Calculated properties

compound	space group	case	functional	remark	volume [Å³ per atom]	measured
ordered Sn0.5Ge0.5O2	No. 31	-1% axial strain in the [100] direction	DFT-PBEsol	-	10.8	-
AuAgO8Br2	R3m	-	PBE+D3(BJ)	-	26.1	-
ordered PbS0.5Se0.5	No. 25	at 1.5 GPa	DFT (LDA)	-	25.2	-
Sr2InTaO6	No. 225	-	MACE-MPA-0 (machine-learned potential)	-	14.1	volume = 13.84 Å³/atom (diffraction)
HfTiN2	P4/mmm	-	DFT-r2SCAN	-	10.6	-
ordered AlAs0.5Sb0.5	No. 160	(11-20) plane strained biaxially by -1%	CHGNet 0.3.0 (machine-learned potential)	-	26.1	-
Ir2Cu3Al3	P-6m2	at 4 GPa	PET-OMAD-S (machine-learned potential)	-	14.0	-
alpha-CsCl	-	-	MS2	-	35.4	volume = 34.84 Å³/atom (diffraction)
MgFeAu	No. 38	at 5 GPa	EAM (force field)	doubtful: it relaxed to a cell whose proportions differ from the given one's by over 8%	15.9	-
GeSi3C3Sn	No. 6	-0.75% axial strain in the [001] direction	DFT (LDA)	-	13.4	-
CoNi3Si8	Pm-3m	-	DFT-PBE	-	13.2	-
Li7TaO6	No. 146	-	DFT (LDA)	-	8.8	-
LiAgO2	No. 12	at 10 GPa	MACE-MPA-0 (machine-learned potential)	-	10.1	-
SrPbTi2O6	No. 25	at 8 GPa	DFT-PBE	-	11.9	-
ZrRuSi	No. 189	-	DFT-PBE	-	16.0	volume = 15.78 Å³/atom (diffraction)
ordered Sn0.5Ge0.25Si0.25	No. 25	(001) plane strained biaxially by -2%	GFN1-xTB (tight binding)	-	27.2	-